Computed values

| Compound | Space group | System | Method | Remark | Highest-frequency Γ mode without LO–TO splitting [cm-1] | experimental value |
|---|---|---|---|---|---|---|
| FeSi2 | P4/mmm | - | SevenNet-l3i5 (machine-learned potential) | without LO-TO splitting | 477 | - |
| stannite-type AZTS | - | +1.5% biaxial (001) strain at constant perpendicular cell length | PET-OMAD-S (machine-learned potential) | without LO-TO splitting | 314 | - |
| Ge3S2Sn2Te3 | Cm | +1% [100] uniaxial strain, lateral dimensions fixed | PBEsol | without LO-TO splitting | 231 | - |
| CdMgO6TeZn | R3 | - | r2SCAN | without LO-TO splitting | 715 | - |
| Mg2KGaS4 | I-42m | - | r2SCAN | without LO-TO splitting | 360 | - |
| anti-CdI2-type ditantalum carbide | - | [11-20]–[1-100] shear strain: +1.2% | r2SCAN | without LO-TO splitting | 663 | - |
| ScPdGaAl4 | P4/mmm | - | PET-MAD-S 1.6 (machine-learned potential) | without LO-TO splitting | 344 | - |
| BeMgSe3Zn | P3m1 | [1-100]–[0001] shear strain: +3.6% | r2SCAN | without LO-TO splitting | 517 | - |
| Ba2LuPO6 | Fm-3m | +0.8% biaxial strain in the (001) plane | HSE06 | without LO-TO splitting | 770 | - |
| zinc monoxide | P3m1 | (0001) biaxial strain, ε = -1.2% | PBEsol | without LO-TO splitting | 553 | ZnO (P63mc): highest zone-centre phonon = 552 cm⁻¹ (the silent B1 mode, at 10 K, by inelastic neutron scattering, on a single crystal) |
| AlCNb2 | R3m | - | HSE06 | without LO-TO splitting | 661 | - |
| RhTi2 | I4/mmm | (100) biaxial strain, ε = -0.5% | HSE06 | without LO-TO splitting | 376 | - |
| SSc2 | P6_3mc | - | HSE06 | without LO-TO splitting | 340 | - |
| delafossite silver aluminium oxide | R-3m | [0001]–[11-20] shear strain: +3% | PBEsol | without LO-TO splitting | 693 | unstrained AgAlO2 (3-layer polytype, R-3m): highest zone-centre phonon = 711 cm⁻¹ (powder, Raman) |
| Ca2HgNSb | P4/mmm | - | PET-MAD-S 1.6 (machine-learned potential) | without LO-TO splitting | 393 | - |
| CdInAsS | R3m | - | WC | without LO-TO splitting | 272 | - |
| AlMn4Tl | Cmmm | - | HSE06 | without LO-TO splitting | 343 | - |
| AsCl2Br | P1 | - | LDA | without LO-TO splitting | 335 | - |
| NbRh3 | Pm-3m | - | PBEsol | without LO-TO splitting | 220 | - |
| PSeTi | Immm | - | r2SCAN | without LO-TO splitting | 370 | - |
| tetragonal scheelite bismuth vanadium tetraoxide | - | (001) biaxial strain, ε = +2% | r2SCAN | without LO-TO splitting | 812 | unstrained BiVO4 (monoclinic, C2/c): highest zone-centre phonon = 825 cm⁻¹ (powder, Raman spectroscopy) |
| AlNbO6Sn2 | Pmm2 | - | PBEsol | doubtful: it relaxed to a cell whose proportions differ from the given one's by over 8%; without LO-TO splitting | 718 | - |
| AlAs2Ga5Sb4 | P3m1 | - | r2SCAN | without LO-TO splitting | 330 | - |
| C2Ge5Sn | R3m | - | PBEsol | without LO-TO splitting | 878 | - |
| AsNa3Sb2Sr3 | P-62m | - | r2SCAN | without LO-TO splitting | 202 | - |
| Hf2N6TiZr3 | P-62m | - | SevenNet-l3i5 (machine-learned potential) | without LO-TO splitting | 725 | - |
| wurtzite beryllium monoxide | P6_3mc | (10-10) biaxial strain, ε = -2% | r2SCAN | without LO-TO splitting | 918 | unstrained BeO (bromellite, P63mc): highest zone-centre phonon = 1097 cm⁻¹ (Raman) |
| GaPd | Pm-3m | - | r2SCAN | without LO-TO splitting | 150 | - |
| chalcopyrite AgAlS2 | I-42d | - | PBEsol | without LO-TO splitting | 435 | - |
| BaCa2Pb3S6 | C2/m | - | PBEsol | without LO-TO splitting | 251 | - |
| Mg6Se3Te4Zn | R3m | - | PBEsol | without LO-TO splitting | 314 | - |
| AsBiGaIn | P3m1 | - | PBEsol | without LO-TO splitting | 238 | - |